Formula	Symmetry	Case	measured	Method	Remark	Result
Ga₅N₄	R3̄m, No. 166	-	-	DFT (LDA)	-	electronic density of states near the Fermi level (within about 0.2 eV) 0.055 states/eV per atom
ordered Cs₀.₅Rb₁.₅KAs	P3m1, No. 156	pressurized to 2 GPa	-	PET-OMAD-S (machine-learned potential)	without LO-TO splitting	top zone-centre optical mode 154 cm-1
Al₆TiLu	P4/mmm, No. 123	-	-	DFT-r2SCAN	-	ρ 4.777 g/cm³; average nearest-neighbor distance 2.822 angstrom; unit-cell parameter a 4.064 angstrom; cell parameter along the c axis 8.098 angstrom; ⟨d⟩ from the Lu site to its 12 NNs 2.913 angstrom
ordered Sr₀.₅Ca₁.₅Zn	P4/mmm, No. 123	-	-	DFT-HSE06	-	theoretical band-gap energy 0.0 eV
Cu2CdSiS2Se2	Fmm2	at 0.5 GPa	-	DFT-HSE06	-	volume 21 Å3/atom
ScNaO₂	P6₃/mmc, No. 194	-	-	DFT-r2SCAN	-	theoretical direct gap Eg,dir 5.024 eV
lonsdaleite germanium	-	-1.2% equibiaxial strain in (112̄0)	-	DFT-PBEsol	-	lowest ω_opt(Γ) (< 0 if imaginary) 46.42 cm-1
ScLaAgCu	F-43m	-	-	DFT (LDA)	-	volume 21 Å3/atom
Ga₃ZrHf₂	Cmmm, No. 65	-	-	PET-OMat-S (machine-learned potential)	-	volume 19 Å3/atom
NbPt3	Pm-3m	+0.5% biaxial strain in the (001) plane	-	r2SCAN+SOC	-	electronic density of states near the Fermi level (within about 0.2 eV) 1.295 states/eV per atom; average electron speed at the Fermi level 2.279 10⁵ m/s; E(ε) − E(0) 0.730 meV per atom; mean biaxial stress (tension positive) 1.479 GPa
Cd₃NCl₂I	Pm, No. 6	-	-	DFT (LDA)	-	CBM effective mass 0.17 m_0
TaIr	Cmmm	-	-	DFT-HSE06	-	E_form -0.7 eV/atom
chalcopyrite zinc silicon phosphide	I4̄2d, No. 122	pressurized to 10 GPa	ZnSiP2 (chalcopyrite, I-42d) at ambient pressure: band gap = 2.1 eV	TASK	-	theoretical band-gap energy 1.7 eV
anhydrous copper nitroprusside (CuFeC₅N₆O)	-	-1.2% equibiaxial strain in (001)	-	DFT-PBEsol	-	largest atomic spin magnetic moment 0.643 Bohr magnetons; E(ε) − E(0) 3.354 meV per atom; mean biaxial stress (tension positive) -2.397 GPa
ordered Mg₀.₂₅Zn₀.₇₅SiAs₂	P1, No. 1	-	-	DFT-r2SCAN	-	CBM effective mass 0.32 m_0
AgPt₂V	P4/mmm, No. 123	-	-	DFT-HSE06	-	electronic density of states near the Fermi level (within about 0.2 eV) 0.541 states/eV per atom; average electron speed at the Fermi level 5.999 10⁵ m/s; polycrystalline shear modulus in the Voigt-Reuss-Hill approximation 76.50 GPa; VRH-averaged elastic modulus E 202.7 GPa; single-crystal elastic constant C11 375.7 GPa; single-crystal elastic constant C12 100.2 GPa
InScLaN₃	Imm2, No. 44	-	-	DFT (LDA)	doubtful: the gap is so narrow that the bands may be inverted	CBM effective mass 0.22 m_0
rock-salt magnesium selenide	-	+1.2% [001] uniaxial strain	unstrained MgSe (zinc blende, F-43m): band gap = 4.05 eV (300 K)	WC	-	theoretical band-gap energy 1.7 eV
Sn₃NbS₈	P3̄m1, No. 164	pressurized to 0.5 GPa	-	DFT (LDA)	-	volume 21 Å3/atom
Hf2CuSn	P4/mmm	-	-	DFT-HSE06	-	theoretical band-gap energy 0.0 eV
SnGaMg₆	P4/mmm, No. 123	-	-	DFT-HSE06	-	theoretical band-gap energy 0.0 eV
ordered SrMnSn₀.₅Ge₀.₅	Imma, No. 74	-	-	rev-vdW-DF2+SOC	not the ground state	theoretical band-gap energy 0.0 eV
CaTi2O4-type magnesium aluminate	-	+0.75% [100] uniaxial strain	unstrained MgAl2O4 (cubic spinel, Fd-3m): highest zone-centre phonon = 768 cm⁻¹ (single crystal, confocal Raman)	DFT-PBEsol	without LO-TO splitting	top zone-centre optical mode 786 cm-1
MgCaLi₂Br₄Cl₂	P1, No. 1	ε = +2% along [010], all other strain components zero	-	DFT-HSE06	-	theoretical direct gap Eg,dir 5.743 eV